Simulation summary

compound, space group, case, theory, result, lab value
AgHF₂ (silver hydrogen difluoride), #166, "(11-20) surface, 7.4 Å thick film", DFT (LDA), IP 6.31 eV, -
Au, Fm-3m, -, PET-OMAD-S (machine-learned potential), atomic volume 16.9 Å^3/atom, "volume 16.88 Å³/atom (293 K, diffraction)"
LiPF₆ (lithium hexafluorophosphate), #148, "As dopant on a P site, +3% biaxial strain in the (0001) plane (indexed on the ordered cell), 1 in 4", PET-OMat-S (machine-learned potential), ΔE_sub 2.82 eV, -
MgSiN₂ (magnesium silicon nitride), #160, "(11-20) surface, 9.2 Å thick film", DFT-PBEsol, mean NN distance 1.769 Å; slab thickness d between the centres of the outermost atoms 8.342 Å; minimum distance between any two atoms 1.630 Å, -
CuZrSiAs, #129, "Hf dopant on a Zr site, x_Hf = 12.5%", DFT-PBEsol, D(E) averaged from about 0.4 eV below to about 0.4 eV above EF 0.205 states/eV per atom, -
InGaAl2O6, R3, "Sn substituting for In, 1 in 4", DFT-PBE, ΔE_sub 1.53 eV, -
Hf2Zr3C2N3, Immm, -, DFT-PBEsol, atomic volume 12.0 Å^3/atom, -
ZnZr, #51, -, DFT-PBEsol, atomic volume 17.9 Å^3/atom, ZnZr (Pm-3m): volume 18.56 Å³/atom (diffraction)